Computed values

According to r²SCAN+SOC, the cesium sodium gallium iodide Cs₂NaGaI₄ in No. 10 has an average volume per atom of 45.7 A^3/atom.

According to N12, BaPdTe in I41md has a hole conductivity effective mass (directional harmonic mean) of 0.481 m₀.

According to DFT (PBEsol), Ti₂Pt₂NiCuAl₂ in No. 115 has an average volume per atom of 13.9 A^3/atom.

At the rVV10 level, Zr₂S₃Te in No. 156 (-1% biaxial strain in the (0001) plane) shows a density of states N(E) averaged over approximately E_F ± 0.2 eV of 0.271 states/eV per atom, a strain energy E_s of 1.763 meV atom⁻¹ and an avg. in-plane stress (+ = tension) of -1.177 GPa.

In the lab, unstrained AgGaO2 (Pna21) shows a band gap of 2.2 eV (powder). According to HSE06 hybrid DFT, 3R-silver gallium oxide (+2% uniaxial strain along [11-20]) has a computed minimum direct energy gap of 3.407 eV, a strain energy E_s of 2.998 meV atom⁻¹ and a uniaxial stress (+ tensile, − compressive) of 3.905 GPa.

According to MACE-MPA-0 (machine-learned potential), the nickel tungsten fluoride NiWF₆ in No. 148 (remark: without LO-TO splitting) has a highest phonon wavenumber at q = 0 (without LO–TO splitting) of 592 1/cm.

As measured, YMoB4 (Pbam) has a band gap of 0.28 eV (resistivity vs temperature). According to PBEsol+DMFT, the yttrium molybdenum boride YMoB₄ in No. 191 has a computed E_gap of 0.00 eV.

At the RPA@r²SCAN level, NbCo2Cu in P4/mmm shows a formation energy of -0.01 eV atom⁻¹.

At the r2SCAN meta-GGA level, Al4BAs3P2 in R3m shows a calculated density of 3.335 g cm⁻³, an average distance from each atom to its closest neighbor of 2.306 Å, a unit cell dimension a of 3.839 Å, a c of 47.44 Å and an avg. NN distance at the P site (4 neighbors) of 2.361 Å.

At the DFT-LDA level, In₂S₂Te in No. 109 shows a hole conductivity effective mass (directional harmonic mean) of 2.058 m₀.

According to DFT (PBEsol), Ga₄AlAs₃Sb₂ in No. 160 (+1.2% biaxial strain in the (10-10) plane) has an average volume per atom of 25.4 A^3/atom.

At the HISS+SOC level, intermetallic Sr₃CaMg₂ in No. 123 (on the lattice of Ba3CaMg2) shows a density of states N(E) averaged over approximately E_F ± 0.2 eV of 0.887 states/eV per atom.

According to r²SCAN-L, Y4Sn2N in I4/mmm has a computed E_gap of 0.00 eV.

According to r2SCAN meta-GGA, the copper tin telluride Cu₄SnTe₄ in No. 121 has an average volume per atom of 24.8 A^3/atom.

According to PET-MAD-S 1.6 (machine-learned potential), the lead mercury telluride Pb₃HgTe₄ in No. 123 has an average volume per atom of 33.6 A^3/atom.

At the DFT (PBEsol) level, Li2Ca2BrCl5 in P1 shows a bulk elastic modulus of 27 GPa.